B2 ThTe: calculated and measured properties

Density
- calculated, DFT-PBEsol: 10.88 g/cm³
- calculated, r2SCAN+rVV10: 10.5 g/cm³
- calculated, DFT-PBE: 10.44 g/cm³
- calculated, derived from the RPA on the volume (on r2SCAN's orbitals): 10.57 g/cm³
- calculated, DFT-r2SCAN: 10.36 g/cm³
- experiment: 10.61 g/cm³ (CsCl type, X-ray density)
- experiment: 10.63 g/cm³ (CsCl type, X-ray density)

Volume
- calculated, the RPA on the volume (on r2SCAN's orbitals): 28.26 Å³/atom
- calculated, r2SCAN+rVV10: 28.43 Å³/atom
- calculated, DFT-r2SCAN: 28.83 Å³/atom
- calculated, DFT-PBEsol: 27.44 Å³/atom
- calculated, DFT-PBE: 28.6 Å³/atom
- experiment: 27.96 Å³/atom (diffraction)

Bulk modulus
- calculated, r2SCAN+rVV10: 91 GPa
- calculated, DFT-r2SCAN: 87 GPa
- calculated, the RPA on the bulk modulus (on r2SCAN's orbitals): 97 GPa
- experiment: 102 GPa (high-pressure X-ray diffraction)